Relaxed structures from a DFT study of Ni on Ce's site in CeO2 (Fm-3m)

They can include metastable forms and reference structures, such as a clean host or a free molecule. Learned potentials proposed many of the starting structures, and made any amorphous part.

A periodic cell (Ce38NiO78, charge +5, atomic moments summing to 2.7 μB), relaxed in r2SCAN:
117
Lattice="-8.1565 5.4377 8.1565 -8.1565 -8.1565 5.4377 8.1565 5.4377 8.1565" pbc="T T T"
Ni 0.03 0.007 0.945
O -1.265 -1.271 1.365
Ce -2.724 -0.001 2.755
O -4.061 -4.063 4.111
O -1.36 -1.36 4.088
O -4.083 -1.347 4.08
O -4.093 1.369 4.099
O -1.375 1.379 4.077
O 1.366 1.375 4.06
Ce -5.427 -0.016 5.439
Ce -0.002 0.008 5.449
Ce -2.722 2.705 5.437
Ce 2.716 2.715 5.436
Ce -5.386 -5.357 5.515
Ce -2.703 -2.708 5.452
O -9.425 -6.873 6.796
O -6.82 -6.86 6.756
O -6.791 -4.063 6.797
O -4.085 -4.075 6.805
O -4.083 -1.355 6.791
O -1.351 -1.364 6.821
O -6.814 -1.298 6.795
O -4.07 1.352 6.832
O -1.358 1.366 6.775
O 1.36 1.364 6.774
O -6.783 1.516 6.785
O -4.304 4.069 6.79
O -1.437 4.092 6.793
O 1.381 4.092 6.791
O 4.199 4.067 6.774
Ce -2.725 0.001 8.126
Ce -0.005 2.758 8.11
Ce -8.153 -5.412 8.199
Ce -5.475 -2.684 8.155
Ce -8.164 0.023 8.171
Ce -5.388 2.647 8.243
Ce -2.757 5.438 8.17
Ce 2.745 5.434 8.158
O -9.51 -4.059 9.516
O -6.809 -4.056 9.519
O -4.1 -4.062 9.498
O -4.105 -1.365 9.508
O -9.51 -1.318 9.517
O -6.815 -1.326 9.518
O -1.387 -1.346 9.534
O -9.535 1.403 9.534
O -6.787 1.386 9.55
O -4.085 1.352 9.54
O -1.363 1.39 9.479
O 1.347 1.394 9.472
O -4.084 4.061 9.532
O -1.369 4.088 9.496
O 1.385 4.084 9.499
O 4.117 4.053 9.515
O -6.818 4.161 9.489
Ce -0.029 0.145 10.734
Ce -2.814 -2.721 10.753
Ce 0.001 5.381 10.826
Ce -8.168 -2.697 10.868
Ce -10.876 0.018 10.898
Ce -5.445 0.003 10.912
Ce -8.152 2.706 10.931
Ce -2.729 2.727 10.896
Ce 2.732 2.717 10.885
Ce -5.413 5.441 10.92
O -9.594 -1.359 12.24
O -6.779 -1.363 12.241
O -3.962 -1.352 12.218
O -12.461 -1.347 12.229
O 1.377 1.188 12.206
O -1.371 1.304 12.209
O -1.358 4.032 12.236
O 1.36 3.987 12.231
O -4.077 4.079 12.249
O -1.358 6.744 12.203
O 1.345 6.725 12.201
O -1.165 -1.453 12.259
O -9.507 1.355 12.251
O -6.801 1.355 12.282
O -4.086 1.36 12.273
O -6.793 4.078 12.255
O -4.073 6.802 12.256
O 0.104 -1.612 12.689
Ce -0.029 7.993 13.46
Ce -8.163 -0.008 13.62
Ce -2.751 0.041 13.641
Ce -5.447 2.717 13.626
Ce -0.002 2.711 13.586
Ce -2.737 5.416 13.603
O -9.525 -1.374 14.937
O -6.773 -1.37 14.938
O -1.366 1.338 14.947
O -1.348 4.082 14.95
O -1.373 6.836 14.939
O -4.048 -1.351 14.963
O -12.237 -1.344 14.965
O -4.072 1.348 14.958
O -9.509 1.361 14.986
O -6.803 1.355 15.044
O -6.806 4.074 15.026
O -4.081 4.079 14.957
O -4.086 6.796 14.991
O -1.16 9.599 14.98
O 0.108 9.755 15.411
Ce -10.877 -0.014 16.298
Ce -5.435 -0.028 16.307
Ce -8.169 2.711 16.337
Ce -2.682 2.736 16.298
Ce -5.435 5.453 16.295
Ce -2.746 8.115 16.361
O -9.543 1.324 17.701
O -4.061 1.377 17.656
O -4.059 4.066 17.663
O -4.081 6.789 17.692
O -6.784 1.316 17.841
O -6.788 4.094 17.831
Ce -5.319 2.718 18.891

A periodic cell (Ce19NiO40, charge +3, atomic moments summing to 0.9 μB), relaxed in r2SCAN with forces of up to 0.14 eV/Å left:
60
Lattice="-2.7188 5.4377 8.1565 8.1565 5.4377 2.7188 -8.1565 5.4377 -2.7188" pbc="T T T"
O -4.203 4.107 -1.38
O -6.717 6.973 -1.241
Ce -2.912 2.922 -0.007
Ce -5.529 5.527 -0.036
Ce -2.772 8.104 -0.03
O -0.385 0.752 0.08
O 1.236 9.55 1.221
O -4.148 4.152 1.339
O 1.328 4.175 1.334
O -1.351 6.751 1.299
O 1.447 6.837 1.299
O -4.066 9.529 1.328
O -1.329 9.477 1.257
O -1.418 4.002 1.383
O -6.827 6.843 1.396
O -4.089 6.831 1.429
Ce -2.722 5.439 2.73
Ce 2.75 5.451 2.683
Ce 0.014 8.123 2.683
Ce -5.454 8.156 2.732
Ce -2.793 10.827 2.709
Ce 0.08 2.83 2.753
O 6.888 6.632 3.623
O -1.398 12.247 3.836
O -1.359 6.809 3.976
O 1.375 6.804 4.047
O -4.088 9.513 4.035
O -1.383 9.518 4.008
O 1.319 9.533 3.988
O -4.111 12.195 4.046
O -1.352 4.095 4.126
O 1.394 4.117 4.059
O 4.147 6.845 4.064
O -6.85 9.485 4.051
O -9.644 9.564 4.14
O -4.08 6.764 4.304
Ce -2.745 13.553 5.34
Ce -0.04 5.494 5.443
Ce 2.678 8.145 5.404
Ce -2.626 8.216 5.357
Ce -5.472 10.877 5.4
Ce -0.022 10.899 5.368
O -1.303 6.95 6.613
O 1.317 9.489 6.723
O -4.09 12.193 6.749
O -1.367 12.298 6.671
O 1.354 6.77 6.795
O -4.135 9.337 6.777
O 4.048 9.466 6.759
O -1.396 9.608 6.753
O -6.791 12.222 6.794
O 1.339 12.187 6.773
Ce -0.065 8.138 8.125
Ce 2.626 10.771 8.054
Ce -2.728 10.873 8.114
Ce 0.018 13.566 8.093
Ni -2.764 15.28 8.115
O 1.329 9.495 9.465
O 4.102 9.555 9.526
O 1.58 12.245 9.48

A periodic cell (Ce19NiO40, charge +6, atomic moments summing to 3.6 μB), relaxed in r2SCAN with forces of up to 0.16 eV/Å left:
60
Lattice="-2.7188 5.4377 8.1565 8.1565 5.4377 2.7188 -8.1565 5.4377 -2.7188" pbc="T T T"
O -4.243 6.805 -1.343
O -4.081 4.073 -1.244
Ce -2.727 8.061 0
Ce -5.342 5.361 0.099
Ce 0.11 5.475 0.079
Ce -2.74 2.743 0.216
O -6.769 6.787 1.178
O -1.154 9.606 1.205
O -3.941 9.477 1.33
O 1.38 9.55 1.322
O 1.43 3.903 1.357
O -1.295 4.21 1.412
O 1.489 6.73 1.396
O -4.011 6.759 1.402
O -1.245 6.897 1.43
O -4.03 4.071 1.477
Ce 2.83 5.389 2.746
Ce -5.351 8.155 2.711
Ce -2.682 10.965 2.709
Ce -0.062 2.787 2.803
Ce -2.653 5.468 2.794
Ce 0.153 8.093 2.791
O -1.27 9.557 3.919
O -4.011 9.596 4.006
O 1.433 4.063 4.119
O 1.438 6.741 4.096
O -3.951 6.794 4.118
O 4.086 6.781 4.126
O -6.778 9.508 4.111
O 1.434 9.47 4.109
O -4.12 12.25 4.126
O -1.304 4.079 4.171
O -1.227 6.822 4.239
O 6.768 6.967 4.226
O -9.576 9.504 4.227
O -1.357 12.247 4.162
Ce -2.584 8.339 5.196
Ce 0.142 5.379 5.401
Ce -5.498 10.871 5.431
Ce 0.061 10.918 5.412
Ce -2.735 13.508 5.447
Ce 2.744 8.145 5.489
O -4.625 8.195 6.221
O -1.277 9.518 6.718
O 1.458 12.236 6.749
O 1.243 6.814 6.808
O -4.064 9.408 6.777
O 1.438 9.577 6.818
O -4.116 12.093 6.846
O 4.119 9.514 6.876
O -1.302 12.245 6.867
O -1.705 6.78 7.168
O -2.797 6.307 7.615
Ce 0.172 8.331 8.148
Ce 2.792 10.866 8.118
Ce 0.172 13.509 8.221
Ni -2.637 15.13 8.179
O 1.488 9.493 9.482
O 4.191 9.478 9.58
O 1.504 12.146 9.555

A periodic cell (Ce19NiO40, charge +5, atomic moments summing to 2.7 μB), relaxed in r2SCAN with forces of up to 0.34 eV/Å left:
60
Lattice="-2.7188 5.4377 8.1565 8.1565 5.4377 2.7188 -8.1565 5.4377 -2.7188" pbc="T T T"
Ni -7.554 5.216 -2.425
O -6.782 6.602 -1.496
O -4.12 4.077 -1.308
O -4.118 6.777 -1.318
Ce -2.851 7.992 0.009
Ce -2.761 2.82 0.112
Ce -5.445 5.397 0.062
O -0.95 9.697 0.147
O 1.362 3.992 1.296
O -6.822 6.786 1.284
O -3.922 9.512 1.309
O -1.346 4.199 1.375
O 1.461 6.735 1.356
O -4.096 6.761 1.437
O -1.349 6.937 1.4
O 1.315 9.467 1.445
O -4.063 4.085 1.472
Ce -0.032 2.69 2.654
Ce 2.772 5.411 2.697
Ce -5.446 8.165 2.695
Ce -2.794 11.047 2.683
Ce -2.696 5.449 2.799
Ce 0.096 8.012 2.796
O -1.379 9.536 3.743
O 1.423 4.045 4.042
O -4.124 9.645 4.005
O -1.327 4.044 4.116
O 1.37 6.721 4.096
O -1.32 6.793 4.146
O 4 6.832 4.06
O 6.668 6.918 4.11
O -6.787 9.474 4.075
O 1.362 9.456 4.117
O -1.392 12.248 4.09
O -4.113 12.298 4.091
O -4.096 6.877 4.215
O -9.496 9.629 4.238
Ce -2.729 8.411 5.186
Ce 0.075 5.334 5.398
Ce -0.008 10.89 5.366
Ce -2.663 13.562 5.438
Ce 2.69 8.154 5.478
Ce -5.484 10.871 5.454
O -1.63 6.93 6.715
O -1.356 9.544 6.652
O 1.338 12.214 6.733
O 1.221 6.783 6.822
O -4.093 9.395 6.755
O 1.344 9.529 6.794
O -4.102 12.225 6.802
O -1.361 12.277 6.792
O 4.087 9.549 6.956
O -2.749 6.423 7.224
Ce 2.611 10.878 8.037
Ce -2.706 10.879 8.132
Ce 0.043 8.208 8.183
Ce 0.037 13.575 8.156
O 1.365 9.485 9.47
O 1.596 12.235 9.485
O 4.055 9.622 9.736

A periodic cell (Ce38NiO78, charge +5, atomic moments summing to 2.7 μB), relaxed in r2SCAN with forces of up to 0.14 eV/Å left:
117
Lattice="-8.1565 5.4377 8.1565 -8.1565 -8.1565 5.4377 8.1565 5.4377 8.1565" pbc="T T T"
Ce -2.775 0.127 2.756
O -1.345 -1.344 3.86
O 1.354 1.362 3.984
O -4.03 -4.033 4.08
O -4.079 -1.31 4.077
O -4.079 1.393 4.076
O -1.359 1.387 4.087
Ce -2.704 -2.685 5.435
Ce -5.434 -0.003 5.438
Ce 0.002 0.016 5.414
Ce -2.702 2.747 5.434
Ce 2.673 2.712 5.389
Ce -5.335 -5.348 5.478
O -6.741 -6.966 6.645
O 1.338 1.362 6.719
O 4.062 4.039 6.734
O -6.787 -4.138 6.761
O -4.062 -4.047 6.773
O -6.812 -1.36 6.783
O -4.082 -1.342 6.783
O -1.361 -1.346 6.767
O -6.799 1.402 6.797
O -4.083 1.374 6.805
O -1.365 1.373 6.766
O -4.063 4.086 6.783
O -1.355 4.109 6.772
O 1.362 4.099 6.765
O -6.778 4.208 6.96
Ce -8.206 -5.444 8.122
Ce -5.488 -2.701 8.124
Ce -2.74 0.028 8.108
Ce 0.002 2.782 8.077
Ce -8.155 0.034 8.163
Ce -5.41 2.716 8.161
Ni -7.549 5.251 8.457
O -1.378 1.435 9.437
O 1.343 1.419 9.429
O -6.828 -4.072 9.479
O -4.111 -4.066 9.462
O -9.52 -4.041 9.484
O -4.121 -1.37 9.489
O -9.512 -1.268 9.515
O -6.813 -1.334 9.502
O -6.784 1.365 9.548
O -4.073 1.356 9.523
O -4.092 4.083 9.515
O -1.346 4.111 9.494
O 1.443 4.103 9.491
O 4.262 4.077 9.493
O -1.403 -1.324 9.621
O -9.551 1.527 9.555
O -6.855 4.074 9.621
Ce -2.873 -2.738 10.732
Ce -0.008 0.21 10.662
Ce -8.145 -2.692 10.852
Ce -10.874 0.016 10.89
Ce -5.419 0.012 10.879
Ce -2.734 2.724 10.873
Ce 2.746 2.758 10.878
Ce -5.386 5.441 10.916
Ce 0.01 5.419 10.853
Ce -8.095 2.62 10.998
O -6.709 -1.359 12.232
O -3.841 -1.369 12.217
O -12.346 -1.325 12.234
O -9.532 -1.347 12.233
O 1.144 -1.226 12.162
O -1.361 1.185 12.184
O 1.404 1.364 12.168
O -1.35 4 12.222
O -4.053 4.087 12.233
O 1.368 4.071 12.222
O -4.058 6.802 12.247
O -1.322 6.767 12.234
O 1.361 6.799 12.244
O -6.785 1.339 12.269
O -9.487 1.354 12.299
O -4.088 1.373 12.265
O -6.769 4.058 12.293
O 0.003 -1.703 12.658
Ce -10.867 -2.704 13.597
Ce -5.417 -2.715 13.579
Ce -8.149 -0.017 13.636
Ce -5.429 2.727 13.625
Ce 0.011 2.715 13.568
Ce -2.699 5.419 13.58
Ce 0.052 8.1 13.564
Ce -2.767 0.071 13.697
O -1.352 1.418 14.929
O -1.343 4.136 14.946
O -1.381 6.89 14.949
O -9.518 -1.351 14.955
O -6.819 -1.36 14.951
O -12.209 -1.318 14.97
O -4.157 -1.338 14.952
O -1.477 -1.298 14.99
O -9.506 1.379 15.036
O -6.805 1.372 15.005
O -4.07 1.367 14.982
O -6.817 4.076 14.992
O -4.076 4.073 14.954
O -4.116 6.753 14.95
O -1.377 9.673 15.164
Ce -10.852 -0.017 16.318
Ce -5.464 0.01 16.316
Ce -8.16 2.728 16.338
Ce -2.701 2.765 16.318
Ce -5.463 5.403 16.285
Ce -2.884 8.018 16.281
O -0.95 9.724 16.447
O -6.803 1.351 17.737
O -4.088 1.38 17.676
O -6.795 4.1 17.702
O -4.063 4.068 17.68
O -4.126 6.764 17.669
O -9.542 1.342 17.819
Ce -5.359 2.675 18.984

A periodic cell (Ce19NiO40, charge +5, atomic moments summing to 2.7 μB), relaxed in r2SCAN with forces of up to 0.13 eV/Å left:
60
Lattice="-2.7188 5.4377 8.1565 8.1565 5.4377 2.7188 -8.1565 5.4377 -2.7188" pbc="T T T"
O -6.871 6.637 -1.387
Ce -2.681 2.707 -0.092
Ce -5.363 5.379 0.028
Ce -2.757 8.031 0.026
O -1.238 9.546 1.184
Ni 0.028 10.819 1.198
O -1.28 4.006 1.313
O 1.502 4.029 1.283
O -4.051 6.728 1.31
O -6.785 6.759 1.296
O 1.361 6.779 1.281
O -4.034 9.437 1.313
O 1.297 9.551 1.346
O -4.035 4.034 1.39
O -1.353 6.739 1.355
Ce 2.815 5.418 2.639
Ce -2.788 10.798 2.649
Ce 0.056 2.741 2.673
Ce -2.674 5.383 2.712
Ce 0.008 8.049 2.708
Ce -5.448 8.107 2.65
O -1.412 9.456 3.947
O -1.374 12.163 3.929
O -1.27 3.998 4.049
O 1.439 4.056 3.977
O 6.941 6.639 3.984
O -4.048 6.774 3.952
O 1.454 6.758 3.993
O 4.17 6.76 4.002
O -6.931 9.495 4.019
O -4.176 9.488 4.034
O 1.366 9.456 4.033
O -9.785 9.678 4.021
O -4.116 12.161 3.993
O -1.298 6.746 4.105
Ce 0.169 5.401 5.247
Ce -2.693 13.401 5.222
Ce -2.818 8.201 5.336
Ce 0.005 10.81 5.346
Ce 2.738 8.143 5.39
Ce -5.496 10.865 5.394
O -4.238 6.971 6.583
O 1.286 6.824 6.731
O -1.332 9.373 6.713
O 1.376 9.539 6.734
O -4.074 9.655 6.746
O -1.335 12.244 6.686
O 1.359 12.237 6.742
O -4.085 12.428 6.736
O -1.514 6.475 6.783
O -6.811 9.471 6.766
O -6.835 12.211 6.771
O 4.13 9.474 6.946
O -2.283 5.394 7.07
Ce 2.698 10.98 8.031
Ce 0.122 8.221 8.129
Ce -2.687 10.858 8.095
Ce 0.021 13.531 8.141
O 1.303 12.223 9.436
O 1.624 9.489 9.454

A periodic cell (Ce19NiO40, charge +5, atomic moments summing to 2.7 μB), relaxed in r2SCAN with forces of up to 0.24 eV/Å left:
60
Lattice="-2.7188 5.4377 8.1565 8.1565 5.4377 2.7188 -8.1565 5.4377 -2.7188" pbc="T T T"
O -6.843 6.758 -1.436
O -4.133 4.024 -1.343
Ce -2.657 8.158 -0.064
Ce -2.767 2.789 0.039
Ce -5.427 5.443 -0.029
Ni -0.02 10.87 1.023
O -4.092 4.094 1.307
O 1.37 4.061 1.315
O -6.822 6.797 1.298
O -4.077 6.779 1.338
O 1.43 6.76 1.336
O -4.031 9.487 1.307
O -1.308 9.598 1.294
O 1.208 9.598 1.286
O -1.377 4.056 1.362
O -1.329 6.803 1.37
Ce -5.425 8.066 2.606
Ce 0.002 2.752 2.71
Ce -2.734 5.439 2.7
Ce 2.795 5.386 2.679
Ce -0.014 8.138 2.678
Ce -2.82 10.912 2.667
O 1.412 4.077 4.021
O 6.89 6.703 4.037
O 1.398 6.799 3.968
O -4.259 9.544 4.01
O 1.306 9.517 4.006
O -1.457 9.579 3.973
O -1.425 12.264 4.008
O -1.351 4.117 4.143
O -4.083 6.815 4.083
O 4.101 6.827 4.053
O -7.013 9.537 4.073
O -4.195 12.241 4.075
O -1.36 6.885 4.161
O -8.407 9.861 4.403
Ce 0.089 5.506 5.168
Ce -2.797 8.347 5.215
Ce 2.666 8.175 5.377
Ce -0.02 10.881 5.374
Ce -2.812 13.511 5.351
Ce -5.513 10.912 5.462
O 1.166 6.842 6.715
O -4.133 9.391 6.744
O -1.384 9.353 6.713
O 4.076 9.5 6.672
O 1.368 12.185 6.746
O -3.582 6.635 6.847
O 1.348 9.522 6.762
O -4.089 12.102 6.79
O -6.807 12.24 6.77
O -1.359 12.245 6.776
O -2.542 5.967 7.212
Ce 2.737 10.734 8.048
Ce -2.726 10.828 8.131
Ce 0.028 8.189 8.171
Ce 0.08 13.355 8.235
O 4.022 9.32 9.306
O 1.35 9.483 9.458
O 1.592 12.175 9.495

A periodic cell (Ce19NiO40, charge +6), relaxed in HSE06 with forces of up to 0.14 eV/Å left:
60
Lattice="-2.7188 5.4377 8.1565 8.1565 5.4377 2.7188 -8.1565 5.4377 -2.7188" pbc="T T T"
O -4.082 4.071 -1.321
O -6.861 6.707 -1.347
O -4.103 6.802 -1.326
Ce -5.416 5.423 0.036
Ce -2.72 2.828 0.079
Ce -2.748 8.024 0.067
Ni 0.032 10.877 1.174
O 1.481 4.064 1.314
O 1.479 6.783 1.318
O -4.02 9.481 1.294
O -1.233 9.61 1.332
O 1.335 9.558 1.347
O -4.034 4.075 1.402
O -1.308 4.099 1.39
O -6.793 6.814 1.355
O -4.038 6.783 1.39
O -1.315 6.808 1.38
Ce -2.759 10.886 2.588
Ce 0.035 2.749 2.701
Ce 2.833 5.434 2.669
Ce -5.457 8.138 2.681
Ce 0.052 8.126 2.701
Ce -2.679 5.443 2.787
O 1.43 4.105 4.03
O 1.429 6.774 4.029
O 4.119 6.821 4.017
O 6.877 6.762 4.021
O -4.18 9.556 4.011
O -1.394 9.55 3.983
O -4.172 12.199 4.008
O -1.391 12.198 3.978
O -4.08 6.827 4.113
O -7.022 9.499 4.072
O 1.364 9.499 4.069
O -1.309 4.045 4.176
O -1.306 6.822 4.173
Ce 0.156 5.441 5.242
Ce -2.736 8.421 5.213
Ce -2.735 13.329 5.211
Ce 2.701 8.171 5.402
Ce 0.005 10.879 5.389
Ce -5.54 10.871 5.451
O -1.347 9.473 6.728
O -1.358 12.295 6.728
O -3.555 6.627 6.805
O 1.14 6.823 6.791
O -4.096 9.498 6.761
O 1.364 9.546 6.768
O 4.08 9.488 6.85
O 1.362 12.211 6.772
O -4.112 12.264 6.757
O -2.314 6.597 6.965
O -2.308 15.167 6.959
Ce 2.648 10.881 7.962
Ce -2.685 10.876 8.116
Ce 0.102 8.252 8.21
Ce 0.093 13.517 8.225
O 1.567 9.492 9.449
O 1.565 12.256 9.455
O 4.612 9.699 9.557

A periodic cell (Ce19NiO40, charge +5, net moment 1 μB), relaxed in HSE06 with forces of up to 0.36 eV/Å left:
60
Lattice="-2.7188 5.4377 8.1565 8.1565 5.4377 2.7188 -8.1565 5.4377 -2.7188" pbc="T T T"
O -6.789 6.796 -1.352
O -4.083 4.07 -1.334
O -4.064 6.804 -1.333
Ce -5.41 5.451 0.015
Ce -2.716 2.816 0.074
Ce -2.706 8.064 0.065
Ni 0.044 10.954 1.023
O 1.491 4.114 1.318
O 1.468 6.835 1.33
O -4.01 9.487 1.308
O -1.243 9.629 1.275
O 1.324 9.627 1.306
O -4.036 4.084 1.377
O -1.3 4.109 1.374
O -6.782 6.807 1.357
O -4.028 6.793 1.375
O -1.305 6.828 1.4
Ce -2.737 10.865 2.618
Ce 0.053 2.745 2.712
Ce 2.837 5.448 2.668
Ce -5.438 8.137 2.684
Ce 0.048 8.166 2.683
Ce -2.674 5.427 2.765
O 1.448 4.106 4.033
O 1.426 6.77 4.024
O 4.127 6.821 4.019
O -4.159 9.514 4.039
O -1.39 9.516 3.976
O 1.367 9.497 4.046
O -4.181 12.183 4.016
O -1.374 12.174 4.014
O -1.284 4.035 4.133
O -4.065 6.799 4.081
O 6.874 6.798 4.094
O -7.008 9.487 4.066
O -1.311 6.804 4.216
Ce 0.158 5.428 5.247
Ce -2.732 8.329 5.273
Ce -2.738 13.356 5.252
Ce 2.709 8.166 5.393
Ce 0.011 10.862 5.387
Ce -5.51 10.861 5.453
O -1.33 9.405 6.739
O -3.792 6.801 6.836
O 1.129 6.816 6.78
O -4.093 9.519 6.771
O 1.38 9.539 6.77
O 4.084 9.479 6.778
O -4.088 12.234 6.781
O -1.326 12.242 6.751
O 1.383 12.205 6.775
O -2.289 15.103 6.826
O -2.611 6.583 7.314
Ce 2.684 10.872 7.972
Ce -2.677 10.872 8.115
Ce 0.104 8.234 8.224
Ce 0.095 13.511 8.219
O 4.574 9.597 9.43
O 1.582 9.494 9.454
O 1.527 12.248 9.451

A periodic cell (Ce19NiO40, charge +4, net moment 4 μB), relaxed in HSE06 with forces of up to 0.11 eV/Å left:
60
Lattice="-2.7188 5.4377 8.1565 8.1565 5.4377 2.7188 -8.1565 5.4377 -2.7188" pbc="T T T"
O -6.74 6.77 -1.394
Ce -5.397 5.439 -0.018
Ce -2.678 2.781 0.067
Ce -2.677 8.097 0.066
Ni 0.057 10.875 0.702
O 1.468 4.084 1.329
O -6.786 6.808 1.334
O 1.469 6.792 1.329
O -4.012 9.499 1.314
O 1.417 9.544 1.325
O -4.026 4.08 1.361
O -1.299 4.08 1.394
O -4.026 6.797 1.361
O -1.298 6.797 1.394
O -1.279 9.544 1.354
Ce -2.703 10.877 2.634
Ce 0.055 2.702 2.685
Ce -2.678 5.439 2.745
Ce 2.839 5.438 2.671
Ce -5.426 8.136 2.671
Ce 0.056 8.175 2.685
O 1.448 4.098 4.024
O -4.055 6.811 4.044
O 1.448 6.779 4.024
O 4.144 6.815 4.033
O -4.152 9.524 4.048
O -1.383 9.538 4.024
O -4.152 12.229 4.048
O -1.383 12.214 4.024
O 6.878 6.771 4.072
O -7.01 9.497 4.052
O 1.37 9.508 4.053
O -1.294 4.053 4.196
O -1.295 6.823 4.196
Ce 0.177 5.438 5.238
Ce -2.737 8.312 5.288
Ce -2.736 13.442 5.289
Ce 2.73 8.178 5.39
Ce 0.015 10.876 5.398
Ce -5.479 10.876 5.457
O -1.318 9.442 6.749
O -1.318 12.31 6.749
O -3.87 6.758 6.776
O 1.147 6.817 6.771
O -6.746 9.511 6.805
O -4.053 9.52 6.783
O 1.404 9.542 6.765
O 4.102 9.504 6.763
O -6.746 12.241 6.805
O -4.053 12.231 6.784
O 1.404 12.21 6.766
O -2.593 6.576 7.182
O -2.594 15.175 7.181
Ce 2.709 10.876 7.987
Ce -2.667 10.876 8.128
Ce 0.106 8.23 8.23
Ce 0.106 13.522 8.23
O 1.518 9.502 9.457
O 4.283 9.557 9.494
O 1.52 12.251 9.457

A periodic cell (Ce19NiO40, charge +3, net moment 1 μB), relaxed in HSE06:
60
Lattice="-2.7188 5.4377 8.1565 8.1565 5.4377 2.7188 -8.1565 5.4377 -2.7188" pbc="T T T"
O -4.141 4.031 -1.377
O -6.81 6.861 -1.397
Ce -2.677 8.098 -0.128
Ce -2.705 2.747 -0.004
Ce -5.404 5.481 -0.009
O 0.111 9.958 0.422
O 1.255 9.54 1.13
O -1.017 9.549 1.162
O -4.059 4.105 1.296
O 1.373 4.096 1.31
O -6.776 6.799 1.333
O -4.08 6.782 1.331
O -1.321 6.834 1.342
O -3.845 9.498 1.336
O 1.459 6.78 1.375
O -1.329 4.125 1.451
Ce -2.697 5.446 2.694
Ce 2.809 5.393 2.681
Ce -5.383 8.126 2.69
Ce -2.692 10.903 2.675
Ce 0.049 2.762 2.751
Ce 0.038 8.041 2.766
O -1.39 9.474 3.948
O 1.504 4.085 4.045
O 4.133 6.803 4.047
O 6.889 6.867 4.017
O 1.375 9.502 3.967
O -4.063 12.2 4.028
O -1.355 12.191 4.012
O -4.015 6.79 4.08
O -1.285 6.788 4.074
O 1.404 6.777 4.067
O -6.992 9.475 4.052
O -4.161 9.498 4.066
O -1.268 4.049 4.338
Ce -2.809 13.475 5.329
Ce 0.117 5.494 5.378
Ce -2.719 8.174 5.388
Ce 2.757 8.172 5.379
Ce -5.469 10.82 5.419
Ce 0.033 10.867 5.374
O 1.406 9.491 6.734
O 4.144 9.494 6.66
O -1.331 9.569 6.715
O 1.387 6.783 6.76
O -4.084 9.46 6.808
O -4.068 12.094 6.759
O -6.785 12.208 6.767
O 1.429 12.174 6.757
O -1.318 12.405 6.772
O -1.372 6.75 6.853
O -3.944 6.778 6.856
Ce 0.05 8.184 8.112
Ce 2.824 10.782 8.128
Ni -2.675 6.53 8.169
Ce -2.69 10.871 8.155
Ce 0.17 13.397 8.157
O 3.972 9.272 9.259
O 1.349 9.484 9.484
O 1.478 12.183 9.471

A periodic cell (Ce19NiO40, charge +2), relaxed in HSE06 with forces of up to 0.30 eV/Å left:
60
Lattice="-2.7188 5.4377 8.1565 8.1565 5.4377 2.7188 -8.1565 5.4377 -2.7188" pbc="T T T"
O -4.286 6.833 -1.332
Ce -2.715 2.773 0.005
Ce 0.008 5.441 0.014
Ce -5.364 5.317 0.08
Ce -2.717 8.165 0.054
O -6.804 6.794 1.072
O -1.315 9.678 1.267
O 1.381 3.861 1.367
O -4.065 4.076 1.4
O -1.362 4.137 1.358
O 1.368 6.647 1.365
O -4.049 6.787 1.419
O -4.055 9.51 1.381
O -1.346 6.89 1.461
O 1.571 9.309 1.589
Ce 2.754 5.468 2.741
Ni 7.189 5.535 2.733
Ce -5.405 8.19 2.72
Ce 0.094 8.169 2.744
Ce -0.065 2.797 2.782
Ce -2.694 5.495 2.776
Ce -2.718 10.912 2.761
O -9.286 9.304 3.899
O -1.342 4.137 4.023
O -1.341 9.564 4.025
O 1.361 4.085 4.116
O 1.428 6.801 4.065
O 4.131 6.801 4.085
O 6.869 6.802 4.053
O -4.066 6.861 4.126
O -4.029 9.546 4.094
O -6.695 9.563 4.119
O -4.091 12.258 4.103
O -1.374 12.306 4.109
O 1.369 9.526 4.206
O -1.325 6.839 4.274
Ce -2.714 8.242 5.408
Ce -5.436 10.907 5.45
Ce -0.008 10.901 5.413
Ce 0.064 5.365 5.451
Ce 2.747 8.161 5.478
Ce -2.678 13.645 5.504
O -1.294 9.454 6.749
O 1.36 12.273 6.668
O 1.329 6.856 6.793
O -6.682 9.558 6.83
O -4.019 9.553 6.787
O -1.415 12.15 6.832
O -4.068 6.807 6.881
O 1.402 9.576 6.863
O 4.107 9.557 6.865
O -4.164 12.312 6.853
O -1.413 6.633 7.096
Ce 0.147 8.298 8.149
Ce 2.747 10.93 8.139
O -1.914 6.031 8.189
Ce 0.001 13.601 8.156
O 1.426 9.564 9.536
O 1.372 12.274 9.482
O 4.148 9.674 9.617
